Computed values

CoBi2O6 (P-31m), +2.4% uniaxial strain along [0001] by GGA-PBEsol -> volume 12.4 Å³/atom
MoSiN2 (P3m1) by DFT-LDA -> volume 10.2 Å³/atom
BeZnCd4S6 (Cm, monoclinic) by MS0 -> volume 22.2 Å³/atom
Ni2CuAl4 (I4/mmm, tetragonal) by r2SCAN+rVV10 -> volume 13.4 Å³/atom
CdAgCu (I4mm, tetragonal) by HSE -> volume 16.7 Å³/atom
MoN (molybdenum mononitride) (P63/mmc, hexagonal), at p = 6 GPa by mBEEF -> volume 9.7 Å³/atom [lab value: MoN (P63mc) at ambient pressure: volume 10.01 Å³/atom (diffraction)]
zinc-blende CdS (F-43m) by PET-OMAD-S (machine-learned potential) -> volume 24.7 Å³/atom [lab value: volume 24.81 Å³/atom (diffraction)]
Ba3Sc2WO9 (P-3m1, trigonal) by PET-OMat-S+D3(BJ) (machine-learned potential) -> volume 14.2 Å³/atom